We ran HISS on FeMnPtAu5 (Pmm2) and found that its volume is 16.8 Å³ per atom.
When Ag3 Hf1 Na1 Te4 (P4̄3m) ([001] axis strained uniaxially by +1.6%) is calculated with SevenNet-0 (machine-learned potential), the volume is 33.4 Å³ per atom.
When AlInBi4Se8 (P2/m) (-2% uniaxial strain along [100]) is calculated with GGA-PBEsol (remark: doubtful: it relaxed to a cell whose proportions differ from the given one's by over 8%), the volume is 25.9 Å³ per atom.
We ran r2SCAN+D3(BJ) on ZrPdSi (Pnma) (+3% biaxial strain in the (001) plane) and found that its volume is 16.8 Å³ per atom.
When Fe1 Mg5 S6 (C2/m) is calculated with GGA-PBEsol, the volume is 17.0 Å³ per atom.
When In1 Lu1 Sc2 Se8 Tl4 (C2/m) (at 1 GPa) is calculated with SevenNet-l3i5 (machine-learned potential), the volume is 26.9 Å³ per atom.
We ran PET-OMAD-S (machine-learned potential) on Au4 Bi1 In2 Sb1 (Amm2) and found that its volume is 21.7 Å³ per atom.
When C₂₈H₂₂O₂S₄ (P2₁/c) (at 1 GPa) is calculated with r2SCAN+rVV10, the volume is 9.8 Å³ per atom. Measurements on C28H22O2S4 (P21/c) at ambient pressure find a volume of 10.96 Å³/atom (173 K, diffraction).
We ran PET-OMAD-S (machine-learned potential) on TeSeO4 (Ima2) (-3% biaxial strain in the (100) plane) and found that its volume is 14.6 Å³ per atom. In the lab, unstrained TeSeO4 (P1) shows a volume of 15.14 Å³/atom (diffraction).
When ordered In₀.₅Ga₀.₅Al₄As₂Bi₃ (Pm) is calculated with GGA-PBEsol, the volume is 28.6 Å³ per atom.
When Be1 Cd3 Te4 (I4̄2m) is calculated with GGA-PBEsol, the volume is 30.4 Å³ per atom.
When SrInB2O6 (R-3) is calculated with GGA-PBEsol, the volume is 12.4 Å³ per atom.
We ran GGA-PBEsol on In5 N4 P1 (R3m) and found that its volume is 17.2 Å³ per atom.
When Pt2 Se6 Sn1 (C2/m) is calculated with PET-MAD-S 1.6+D3(BJ) (machine-learned potential), the volume is 23.4 Å³ per atom.
We ran r²SCAN on Cu2SnSb (P-6m2) and found that its volume is 19.0 Å³ per atom.
We ran GGA-PBEsol on Al1 F6 Tl1 (R3̄) and found that its volume is 12.9 Å³ per atom.